First-principles data

We ran DFT-r2SCAN on MnMoN2 (space group Pbcm) and found that its largest atom-resolved magnetic moment is 3.81 μ_B, its saturation magnetisation μ_0M_s is 0.00 T and its ferromagnetic stabilization energy relative to the lowest competing magnetic order is -307 meV per magnetic atom.

We ran DFT-r2SCAN on MgAg₂Sn (space group Fm3̄m) and found that its magnetic moment per atom is 0.00 Bohr magnetons per atom.

We ran DFT-r2SCAN on rocksalt tin telluride and found that its cell volume per atom is 32.3 Å3/atom. Experiment gives SnTe (Fm-3m) a volume of 31.11 Å³/atom (diffraction).

We ran DFT-r2SCAN on La₂CI (space group R3̄m) and found that its ρ_calc is 6.34 g/cm³, its cohesive energy Ec is 5.09 eV per atom and its total density of states (TDOS) at EF is 0.508 per eV per atom.

We ran r2SCAN+rVV10 on HfTaTl₅Te (space group P4/nmm) and found that its cell volume per atom is 26.5 Å3/atom.

We ran optB86b-vdW on ThH₂Br₂ (space group P6₃mc) and found that its formation energy per atom is -1.20 eV per atom.

We ran DFT-r2SCAN on PdP₄S₅ (space group P4₂/mnm) and found that its electronic part of the relative permittivity (εel) is 6.46.

We ran r2SCAN+rVV10 on InCl (indium(I) chloride) (space group Fm3̄m) and found that its cell volume per atom is 31.5 Å3/atom. Experiment gives InCl (P213) a volume of 29.56 Å³/atom (diffraction).

We ran r2SCAN+rVV10 on MoSn₅Se₂ (space group P3̄m1) and found that its formation energy per atom is -0.20 eV per atom.

We ran r2SCAN+rVV10 on ErOBr (space group R3̄m) and found that its cell volume per atom is 20.0 Å3/atom.

When ordered W₀.₅Mo₀.₅O₂ (space group P2₁) is calculated with DFT-r2SCAN, the ρ_calc is 8.63 g/cm³, the formation energy ΔEcp relative to the most competing phases is -14 meV per atom, the cohesive energy Ec is 6.28 eV per atom and the total density of states (TDOS) at EF is 0.15 per eV per atom.

We ran DFT-r2SCAN on AgCu₃Ga₆O₉ (space group P2₁/m) (wavelength: 633, thickness: 10) and found that its color coordinate a* is 21, its yellowness (b*) is 27, its C* (CIE L*C*h) is 34, its solar absorptance of a flat surface is 51 %, its T_vis (daylight, 10 nm thick film) is 82 % and its energy width of the hyperbolic regime is 0.52 eV.

When Ca₄GeSeS₄ (space group Pmn2₁) is calculated with DFT-r2SCAN, the ρ_calc is 3.15 g/cm³ and the cohesive energy Ec is 4.63 eV per atom.

We ran DFT-r2SCAN on MgRhSb (space group F4̄3m) and found that its energy width ΔE of the transparent range above the lowest plasmon resonance is 0.00 eV, its energy width of the hyperbolic regime is 0.00 eV, its C* (CIE L*C*h) is 5, its CIELAB L* is 74, its color coordinate a* is -1 and its yellowness (b*) is -5.

When NaCu₅S₃ (space group P6₃22) is calculated with a learned potential, quasi-harmonic to first order, on a structure that the potential relaxed and DFT didn't, the average linear thermal expansion coefficient at room temperature (machine-learning potential) is 28.4 ppm/K, the Grüneisen parameter γ at room temperature (MLIP) is 1.23, the (∂P/∂T)_V at room temperature from a machine-learned interatomic potential is 2.88 MPa/K, the αa(300 K) from a machine-learned interatomic potential is 33.8 ppm/K, the linear thermal expansion coefficient along the b axis at room temperature from a machine-learned potential is 33.8 ppm/K and the linear thermal expansion coefficient αc at room temperature calculated with a machine learning interatomic potential is 17.5 ppm/K.

We ran DFT-r2SCAN on LiSc₂CF₃ (space group P6₃/mmc) and found that its shear modulus μ is 58.4 GPa and its Young's modulus is 144 GPa.